Calculated properties

A sheet of AlGa5Se6 (-0.75% biaxial strain in its plane) was studied in DFT-PBEsol (remark: doubtful), where its electron affinity (EA) equals 3.80 eV.
Ca2CuO2Cl2 (space group I4/mmm) was studied in DFT-r2SCAN, where its volume equals 16.1 Å³ per atom. In the lab, it shows a volume of 15.99 Å³/atom (diffraction).
Within DFT-PBE, trirutile-type F₆Li₂Ti (remark: without LO-TO splitting) is found to have a highest phonon wavenumber at q = 0 (without LO–TO splitting) of 674 cm⁻¹.
Within DFT-PBE, Au (space group Im3̄m) is found to have a volume of 18.2 Å³ per atom. Experimentally, Au (Fm-3m) has a volume of 16.96 Å³/atom (diffraction).
C₅Si₄Zr (space group P3m1) was studied in DFT-PBEsol, where its volume equals 11.4 Å³ per atom.
Ag3AsSe4 (space group I-42m) was studied in DFT-PBE, where its formation energy equals -0.07 eV per atom.
Co2CuNi (space group Cmmm) was studied in DFT-PBE, where its calculated band gap equals 0.00 eV.
MnFe2 (space group Fmmm) (-1.6% biaxial strain in the (010) plane) was studied in MEAM (force field), where its volume equals 11.7 Å³ per atom.
ordered KTa₀.₅Nb₀.₅O₃ (space group Fm3̄m) was studied in DFT-PBEsol, where its bulk modulus B_0 equals 197 GPa.
Within DFT-PBEsol, orthorhombic InS (under biaxial strain of -0.75% in the (001) plane) is found to have a maximum distance from In to its first-shell neighbors of 2.760 Å and an ε_⊥ (normal to the (001) plane) of 0.416 %.
BiRuO3 (space group R3c) (+6.75% shear strain between [0001] and [1-100]) was studied in DFT-r2SCAN, where its average distance from each atom to its closest neighbor equals 2.104 Å, its shortest center-to-vertex distance in the Ru coordination polyhedron equals 2.020 Å and its maximum distance from Ru to its first-shell neighbors equals 2.117 Å.
CaNi₅SrZn₅ (space group Cmm2) (uniaxial strain ∥ [100]: +3%) was studied in DFT-PBE, where its calculated band gap equals 0.00 eV.